{"formula": "B2 NiAl", "xc": "PBEsol", "electronic DOS in a window of about ±0.2 eV centered on the Fermi energy [states/eV per atom]": 0.412, "Fermi-surface average of vF [10⁵ m/s]": 7.037, "Hill shear modulus [GPa]": 79.48, "Young's modulus (Voigt–Reuss–Hill average) [GPa]": 206.9, "elastic stiffness constant C11 [GPa]": 225.2, "elastic stiffness constant C12 [GPa]": 148.2, "experiment": "shear modulus = 70 GPa (single crystal, aggregate average of measured single-crystal constants), Young's modulus = 188 GPa, C11 = 204.6 GPa (single crystal), C12 = 143 GPa (B2, single crystal, 298 K)"}
{"formula": "Sr2Cr2OSe2F2", "sg": "#139", "case": "12 GPa", "xc": "SCAN", "electronic DOS in a window of about ±0.2 eV centered on the Fermi energy [states/eV per atom]": 0.215, "spin polarisation near the Fermi level [%]": 72.51, "maximum atom-resolved spin moment [μ_B]": 3.625}
{"formula": "MgHfIrAl", "sg": "#216", "case": "cell parameters taken from MgHfIrGa", "xc": "r²SCAN", "electronic DOS in a window of about ±0.2 eV centered on the Fermi energy [states/eV per atom]": 0.179, "Fermi-surface average of vF [10⁵ m/s]": 3.129}
{"formula": "Ag5In", "sg": "#189", "xc": "vdW-DF3-opt1", "electronic DOS in a window of about ±0.2 eV centered on the Fermi energy [states/eV per atom]": 0.280}
{"formula": "HfWTi2Si4", "sg": "#6", "xc": "HSE06", "electronic DOS in a window of about ±0.2 eV centered on the Fermi energy [states/eV per atom]": 0.366}
{"formula": "CaNiAg4", "sg": "#187", "xc": "r²SCAN", "electronic DOS in a window of about ±0.2 eV centered on the Fermi energy [states/eV per atom]": 0.380, "direction-averaged ωp [eV]": 5.076, "in-plane Drude plasma frequency [eV]": 4.838, "ħω_p,c [eV]": 5.520, "direction-averaged resistivity scaling figure of merit (ρ0λ) [10⁻¹⁶ Ω m²]": 14.10, "(ρλ)_ab [10⁻¹⁶ Ω m²]": 15.56}
{"formula": "ZrTiNbN3", "sg": "#44", "xc": "PBEsol", "electronic DOS in a window of about ±0.2 eV centered on the Fermi energy [states/eV per atom]": 0.391, "Hill shear modulus [GPa]": 161.6, "Young's modulus (Voigt–Reuss–Hill average) [GPa]": 409.5, "direction-averaged ωp [eV]": 7.342, "direction-averaged resistivity scaling figure of merit (ρ0λ) [10⁻¹⁶ Ω m²]": 7.021, "VRH Poisson's ratio": 0.267}
{"formula": "ordered YP0.25Sb0.75", "sg": "#65", "xc": "mBEEF", "electronic DOS in a window of about ±0.2 eV centered on the Fermi energy [states/eV per atom]": 0.104}
{"formula": "YZn3Al2", "sg": "#191", "xc": "WC", "electronic DOS in a window of about ±0.2 eV centered on the Fermi energy [states/eV per atom]": 0.508}
{"formula": "MoAg3", "sg": "#47", "xc": "HSE06", "electronic DOS in a window of about ±0.2 eV centered on the Fermi energy [states/eV per atom]": 0.386}
{"formula": "TiWCu2Ge4", "sg": "#99", "xc": "AM05", "electronic DOS in a window of about ±0.2 eV centered on the Fermi energy [states/eV per atom]": 0.327}
{"formula": "AgF2", "sg": "#14", "case": "-0.5% biaxial strain parallel to (001)", "xc": "TASK", "electronic DOS in a window of about ±0.2 eV centered on the Fermi energy [states/eV per atom]": 0.406}
{"formula": "NaCl-type ZnSe", "case": "+3% biaxial strain parallel to (001)", "xc": "mBEEF", "electronic DOS in a window of about ±0.2 eV centered on the Fermi energy [states/eV per atom]": 0.287, "Fermi-surface average of vF [10⁵ m/s]": 3.806, "ΔE vs. the undeformed cell [meV/atom]": 12.35, "direction-averaged in-plane stress σip (positive for tension) [GPa]": 3.367}
{"formula": "Ta2NbWRu2", "sg": "#65", "case": "10 GPa", "xc": "PBEsol", "electronic DOS in a window of about ±0.2 eV centered on the Fermi energy [states/eV per atom]": 0.674}
{"formula": "TiAlGe", "sg": "#189", "xc": "HSE06", "electronic DOS in a window of about ±0.2 eV centered on the Fermi energy [states/eV per atom]": 0.274, "spin polarisation near the Fermi level [%]": -0.72, "maximum atom-resolved spin moment [μ_B]": 0.487}
{"formula": "Cu2AgB", "sg": "#160", "xc": "HSE06", "remark": "doubtful: the k-mesh, or the interpolation on it, may be too coarse", "electronic DOS in a window of about ±0.2 eV centered on the Fermi energy [states/eV per atom]": 0.292, "Fermi-surface average of vF [10⁵ m/s]": 5.154}
{"formula": "WRuPtNi", "sg": "#119", "xc": "HSE06", "electronic DOS in a window of about ±0.2 eV centered on the Fermi energy [states/eV per atom]": 0.491, "Fermi-surface average of vF [10⁵ m/s]": 4.913}
{"formula": "ordered Mg0.2Zn0.8", "sg": "#87", "xc": "r²SCAN+D4", "electronic DOS in a window of about ±0.2 eV centered on the Fermi energy [states/eV per atom]": 0.294}
{"formula": "ZrNbV4", "sg": "#216", "xc": "optPBE-vdW", "electronic DOS in a window of about ±0.2 eV centered on the Fermi energy [states/eV per atom]": 1.798}
{"formula": "Al4N3Sb", "sg": "Pmm2", "xc": "LDA", "electronic DOS in a window of about ±0.2 eV centered on the Fermi energy [states/eV per atom]": 0.130}
{"formula": "Sc2ZrPdCu2Al3", "sg": "#38", "xc": "LDA", "electronic DOS in a window of about ±0.2 eV centered on the Fermi energy [states/eV per atom]": 0.736}
{"formula": "SrMg6Y", "sg": "#123", "xc": "LDA", "electronic DOS in a window of about ±0.2 eV centered on the Fermi energy [states/eV per atom]": 0.862}
{"formula": "Mg5Ag3", "sg": "#65", "xc": "PBEsol", "electronic DOS in a window of about ±0.2 eV centered on the Fermi energy [states/eV per atom]": 0.281}
{"formula": "CsKPF6", "sg": "#156", "xc": "MS-PBEl", "electronic DOS in a window of about ±0.2 eV centered on the Fermi energy [states/eV per atom]": 0.465}
{"formula": "ordered Ba2Zn0.5Cd0.5", "sg": "#65", "xc": "LDA (VWN)", "electronic DOS in a window of about ±0.2 eV centered on the Fermi energy [states/eV per atom]": 1.077}
{"formula": "ordered Sr0.5Ca0.5N2", "sg": "#5", "xc": "WC", "electronic DOS in a window of about ±0.2 eV centered on the Fermi energy [states/eV per atom]": 0.438}
{"formula": "fluorite-type NiSi2", "case": "+3% strain applied along the [110] axis", "xc": "HSE06", "electronic DOS in a window of about ±0.2 eV centered on the Fermi energy [states/eV per atom]": 0.234, "Fermi-surface average of vF [10⁵ m/s]": 7.436, "ΔE vs. the undeformed cell [meV/atom]": 2.713, "uniaxial stress (tension positive) [GPa]": 2.747}
{"formula": "Ta3Li2", "sg": "#139", "xc": "r²SCAN", "electronic DOS in a window of about ±0.2 eV centered on the Fermi energy [states/eV per atom]": 0.703}
{"formula": "LaRu2GeP", "sg": "#107", "xc": "TPSS", "electronic DOS in a window of about ±0.2 eV centered on the Fermi energy [states/eV per atom]": 0.446}
{"formula": "Ca2PtGaN", "sg": "#123", "xc": "vdW-DF-cx", "electronic DOS in a window of about ±0.2 eV centered on the Fermi energy [states/eV per atom]": 0.674}
{"formula": "Mg6CuAg", "sg": "#139", "xc": "HSE06", "electronic DOS in a window of about ±0.2 eV centered on the Fermi energy [states/eV per atom]": 0.286}
{"formula": "NiAs-type ScTe", "case": "-1.5% strain applied along the [11-20] axis", "xc": "r²SCAN", "electronic DOS in a window of about ±0.2 eV centered on the Fermi energy [states/eV per atom]": 0.765, "Fermi-surface average of vF [10⁵ m/s]": 3.090}